## ordered Sn0.5Ge0.5Se0.125Te0.875 in Cm, monoclinic
PET-MAD-S 1.6 (machine-learned potential) results
E_form: -0.16 eV per atom

## CuPt-ordered In0.5Ga0.5As in R3m, rhombohedral, +3% biaxial strain in the (0001) plane
PET-OMat-S (machine-learned potential) results
total energy per atom referenced to zero strain: 16.47 meV/atom
average in-plane stress (tensile positive): 3.116 GPa

## cubic perovskite PbSnO3, started as Pmmm
MACE-MPA-0 (machine-learned potential) results
cell volume per atom: 14.0 Å³/atom
experiment: PbSnO3 (Fd-3m): volume = 15.39 Å³/atom (diffraction)

## cubic SrTiO3 in Pm-3m, +3% biaxial strain in the (001) plane
PBE results
cell volume per atom: 12.7 Å³/atom
experiment: unstrained SrTiO3 (Pm-3m): volume = 11.91 Å³/atom (diffraction)

## strontium silicide (SrSi2) in P-3m1, trigonal
WC results
E_form: -0.48 eV per atom
experiment: SrSi2 (I41/amd): formation enthalpy = -120.9 kJ/mol (298 K, Knudsen effusion mass spectrometry and weight loss)

## ordered In0.625Ga0.375Te in C2, monoclinic, +2.25% shear strain between [100] and [010]
PBEsol results
total energy per atom referenced to zero strain: 0.835 meV/atom
tangential stress: 0.404 GPa

## ZrSSe, 2D form
HSE06@PBE results
remark: doubtful
E_vac − E_CBM: 4.67 eV

## ordered In2Te2.5S0.5 in Cm, monoclinic
HSE06@PBE results
computed energy gap: 1.26 eV

## B27 FeB, no spin
r2SCAN results
remark: doubtful: it includes the strain energy of another functional's geometry
relative energy vs. the run started from ferromagnetic order: 336.9 meV per Fe atom

## ZnAl6SiN8 in Pm, monoclinic
PET-OMat-S (machine-learned potential) results
remark: without LO-TO splitting
ω_max(Γ): 851 cm-1

## NaLaSn2O6 in Amm2
PBE results
E_form: -1.89 eV per atom

## AlBN2 in C2/m, at 3 GPa
rev-vdW-DF2 results
a: 12.48 angstrom
length of lattice vector b: 2.735 angstrom
lattice constant c: 5.010 angstrom
density: 2.731 g/cm^3
average nearest-neighbor distance ⟨dNN⟩: 1.533 angstrom
smallest first-neighbour distance of nitrogen: 1.415 angstrom

## gallium selenide (GaSe) in P63/mmc, hexagonal, +3% biaxial strain in the (11-20) plane
rev-vdW-DF2 results
cell volume per atom: 22.5 Å³/atom
experiment: unstrained GaSe (P-6m2): volume = 24.14 Å³/atom (diffraction)

## intermetallic WCo2 in P-3m1, trigonal
LDA results
remark: without LO-TO splitting
ω_max(Γ): 248 cm-1

## ordered InTe0.5Se0.5 in P3m1, trigonal
rev-vdW-DF2 results
modulus of rigidity (Hill average): 13.07 GPa
E_Hill: 33.14 GPa
elastic modulus C11: 54.26 GPa
elastic modulus C12: 18.33 GPa
elastic modulus C13: 12.55 GPa
elastic modulus C33: 29.83 GPa

## magnesium zinc selenide (MgZn2Se3) in P3m1, trigonal
PBEsol results
static relative permittivity: 9.3

## ordered In0.75Ga0.25As in P-43m, cubic, on the lattice of In3GaP4
PBE+D3 results
remark: without LO-TO splitting
ω_max(Γ): 258 cm-1

## ordered NiZnSb0.5As0.5 in P4mm, tetragonal, -1.5% uniaxial strain along [001], other dimensions held
PET-OMat-S (machine-learned potential) results
softest optical mode frequency at q = 0 (negative if unstable): 85.65 cm-1

## zirconium platinum selenide (ZrPt3Se8) in C2/m, monoclinic, +3% uniaxial strain along [001]
PBE+D3(BJ) results
electronic DOS in a window of about ±0.4 eV centered on the Fermi energy: 0.269 states/eV per atom
total energy per atom referenced to zero strain: 4.726 meV/atom
σ (uniaxial, tension positive): 2.339 GPa

## MgGa2GeN4 in Pmm2, orthorhombic, +2% biaxial strain in the (001) plane, other dimensions held
PBEsol results
softest optical mode frequency at q = 0 (negative if unstable): 142.9 cm-1

## tin nitride (Sn3N4) in I-43d, cubic
PBEsol+D3 results
computed smallest valence-to-conduction band gap at the same k-point: 0.491 eV
experiment: Sn3N4 (γ, spinel, Fd-3m): band gap = 1.6 eV (direct, approximate)

## SiSbBr in P3m1
rev-vdW-DF2 results
computed energy gap: 0.00 eV

## LuAl3O6 in R3
PBEsol results
cell volume per atom: 9.5 Å³/atom

## Heusler AuAgZn2
r2SCAN results
electronic DOS in a window of about ±0.2 eV centered on the Fermi energy: 0.234 states/eV per atom
⟨vF⟩: 14.71 10⁵ m/s